According to phonons alone in r2SCAN, at 300 K, NbSiAs (P4/nmm) (spin-orbit: if heavy) has a resistivity due to electron-phonon scattering at room temperature of 41.03 micro-ohm cm and an electron MFP at room temperature (r²SCAN, incl. SOC correction if any) of 13.3 nm. As measured, it has a resistivity of 410 μΩ cm (300 K).
According to r2SCAN, AgGa2AsS2 (Pnnm) has an atomic volume of 22.3 A^3/atom.